DFT results

## Ta<sub>2</sub>ZrTiN<sub>4</sub> (space group Cmmm, No. 65)
GGA-PBEsol results
shear modulus (VRH average): 164.1 GPa
isotropic Young's modulus in the Voigt–Reuss–Hill (VRH) scheme: 420.4 GPa
ν<sub>VRH</sub>: 0.281
polycrystalline longitudinal sound velocity: 6.992 km/s
S-wave velocity of the polycrystalline material: 3.857 km/s
θ<sub>D</sub> from elastic constants: 584.7 K

## Hf<sub>4</sub>Al<sub>2</sub>CB (space group P-3m1, No. 164)
PET-MAD-S 1.6 (machine-learned potential) results
shear modulus (VRH average): 85.88 GPa
isotropic Young's modulus in the Voigt–Reuss–Hill (VRH) scheme: 205.3 GPa
elastic stiffness constant C<sub>11</sub>: 221.7 GPa
elastic stiffness constant C<sub>12</sub>: 48.60 GPa
elastic stiffness constant C<sub>13</sub>: 63.52 GPa
elastic stiffness constant C<sub>33</sub>: 215.6 GPa

## TaWSe<sub>2</sub>Te<sub>2</sub> (space group P3m1, No. 156), -0.5% equibiaxial strain in (0001)
r2SCAN+rVV10 results
frequency of the lowest Γ-point optical mode (negative values denote imaginary frequencies): 19.35 cm⁻¹

## ordered Si<sub>0.5</sub>Sn<sub>0.5</sub> (space group P-6m2, No. 187), under 1 GPa pressure
B1WC results
calculated E<sub>gap</sub>: 0.86 eV

## ZrO2 (space group P42/nmc)
r²SCAN results
average high-frequency dielectric constant: 5.075
mean long-wavelength refractive index: 2.253
optical anisotropy Δn (n<sub>e</sub> − n<sub>o</sub>): -0.132
experiment: electronic permittivity 4.9 (tetragonal, orientation average); ZrO2 (baddeleyite, P21/c): size of the birefringence 0.07 (single crystal, at 589 nm); ZrO2 (tetragonal, P42/nmc): refractive index 2.05 (film, visible region, approximate)

## Mn<sub>3</sub>Ge (space group P6<sub>3</sub>/mmc, No. 194)
AM05 results
N(E) within ~0.2 eV of E<sub>F</sub>: 1.333 states/eV per atom
spin polarization ratio near the Fermi energy: 52.95 %
maximum local spin moment: 1.430 Bohr magnetons
experiment: ordered moment 2.4 μB (D0_19, for Mn, 77 K, composition Mn3.4Ge)

## Ag3ScIn2Se6 (space group C2/m)
PET-OMat-S (machine-learned potential) results
S-wave velocity of the polycrystalline material: 1.354 km/s
θ<sub>D</sub> from elastic constants: 149.7 K

## B<sub>2</sub>NP (space group I-42d, No. 122), uniaxial [100] strain of -2%
r²SCAN results
frequency of the lowest Γ-point optical mode (negative values denote imaginary frequencies): 412.6 cm⁻¹
lattice thermal conductivity at 300 K, averaged over x, y and z: 200.5 W/(m·K)
κ<sub>lat</sub> ⊥ c at 300 K: 207.4 W/(m·K)
lattice thermal conductivity κ<sub>L</sub> along c at 300 K: 186.6 W/(m·K)
isotopically pure lattice thermal conductivity κ<sub>pure</sub> at 300 K, averaged over x, y and z: 216.2 W/(m·K)

## Hg<sub>7</sub>Se<sub>5</sub>Te<sub>2</sub> (space group R3m, No. 160)
HSE results
calculated E<sub>gap</sub>: 0.00 eV

## Cs2AgRhH6 (space group P-3m1)
WC results
formation energy from the elements: -0.38 eV per atom

## CsCl-type PdCu
OFR2 results
formation energy from the elements: -0.11 eV per atom
experiment: formation enthalpy -25.3 kJ/mol

## Zr<sub>2</sub>GaP (space group R-3m, No. 166)
r²SCAN results
remark: doubtful
phonon-limited basal-plane resistivity at 300 K: 35.62 micro-ohm cm
ρ<sub>ph</sub>(300 K) along c: 43.51 micro-ohm cm
electron-phonon interaction constant lambda: 0.144
300 K electron mean free path: 20.29 nm

## Ti<sub>2</sub>MnB<sub>2</sub> (space group Cmmm, No. 65)
HSE results
remark: without LO-TO splitting
highest optical phonon frequency at Γ: 846 cm⁻¹

## MgLu<sub>2</sub>SnO<sub>6</sub> (space group R-3, No. 148)
r2SCAN+D3(BJ) results
effective mass of electrons: 0.38 m_0

## Mg<sub>3</sub>CdPt<sub>4</sub>In<sub>4</sub> (space group P-43m, No. 215)
PET-OMAD-S (machine-learned potential) results
formation energy from the elements: -0.51 eV per atom

## CsIrSe2 (space group R-3m), with the lattice vectors of CsIrS2
DD-RSH-CAM results
calculated E<sub>gap</sub>: 2.14 eV

## KAlGe (space group P-6m2, No. 187)
HSE results
calculated E<sub>gap</sub>: 0.60 eV

## NaH<sub>2</sub>N (space group P-42<sub>1</sub>m, No. 113), -1% equibiaxial strain in (001)
r2SCAN+D3(BJ) results
strain energy: 0.375 meV per atom
avg. in-plane stress (+ = tension): -0.648 GPa

## Ba3S2Se (space group P-3m1)
LDA results
frequency of the lowest Γ-point optical mode (negative values denote imaginary frequencies): 66.65 cm⁻¹

## TaHfMo<sub>2</sub>P<sub>4</sub> (space group Pmm2, No. 25)
r²SCAN results
electron-phonon resistivity at 300 K: 38.1 micro-ohm cm

## RuCu<sub>2</sub>Al<sub>3</sub> (space group P-3m1, No. 164)
rev-vdW-DF2 results
N(E) within ~0.2 eV of E<sub>F</sub>: 0.315 states/eV per atom

## SrCaPt<sub>3</sub>Zn (space group R3m, No. 160), under 10 GPa pressure
GGA-PBEsol results
remark: without LO-TO splitting
highest optical phonon frequency at Γ: 273 cm⁻¹

## Ti<sub>2</sub>CO (space group R3m, No. 160)
HSE12 results
mean atomic volume: 9.8 Å³/atom

## BaZnAsI (space group R-3m)
HSE06+D3 results
mean atomic volume: 32.7 Å³/atom

## TiV<sub>2</sub>Cr (space group P4/mmm, No. 123)
r²SCAN results
N(E) within ~0.2 eV of E<sub>F</sub>: 1.490 states/eV per atom
Fermi velocity averaged over the Fermi surface: 2.931 10⁵ m/s

## NaCaScF<sub>6</sub> (space group P3, No. 143)
HSE results
remark: without LO-TO splitting
highest optical phonon frequency at Γ: 449 cm⁻¹

## B<sub>3</sub>P<sub>2</sub>Bi (space group P3m1, No. 156)
GGA-PBEsol results
formation energy from the elements: 0.20 eV per atom

## Ba<sub>2</sub>CaB<sub>2</sub>SeS<sub>5</sub> (space group Cm, No. 8)
SevenNet-l3i5+D3(BJ) (machine-learned potential) results
formation energy from the elements: -1.49 eV per atom

## MgCd<sub>3</sub>Hg<sub>2</sub>Te<sub>6</sub> (space group P3m1, No. 156), +3.6% uniaxial deformation along [1-100], cell otherwise fixed
r²SCAN results
⟨d<sub>NN</sub>⟩: 2.861 angstrom
shortest center-to-vertex distance in the Hg coordination polyhedron: 2.870 angstrom
longest Hg bond length in the first coordination shell: 2.894 angstrom

## WP<sub>2</sub> (space group C2/m, No. 12), -3% equibiaxial strain in (100)
GGA-PBEsol results
N(E) within ~0.2 eV of E<sub>F</sub>: 0.312 states/eV per atom
strain energy: 34.60 meV per atom
avg. in-plane stress (+ = tension): -13.18 GPa

## HgIn<sub>2</sub>SnI<sub>4</sub> (space group C2/m, No. 12)
RS-DDH results
calculated E<sub>gap</sub>: 1.66 eV

## CoB (space group Pnma, No. 62)
LDA results
formation energy from the elements: -0.50 eV per atom